DFT results

K2HgSnI6 in No. 146; r2SCAN+rVV10; volume per atom 44.5 Å3/atom
La6SiP2Se3 in No. 12; r2SCAN+rVV10; volume per atom 28.4 Å3/atom
Y2PtAgGa4 in Amm2; r2SCAN; volume per atom 18.6 Å3/atom
TiIr in No. 63; r2SCAN; volume per atom 14.9 Å3/atom; vs experimental value: TiIr (P4/mmm): volume = 14.74 Å³/atom (diffraction)
ordered SrIn0.5Ga3.5 in No. 115; r2SCAN; volume per atom 21.9 Å3/atom
K3PaPu3Se8 in No. 166; r2SCAN+rVV10; volume per atom 31.8 Å3/atom
Rb3Tl3CoF8 in No. 166; r2SCAN+U; volume per atom 21.7 Å3/atom
NiAu2Zn4 in No. 139; r2SCAN; volume per atom 15.2 Å3/atom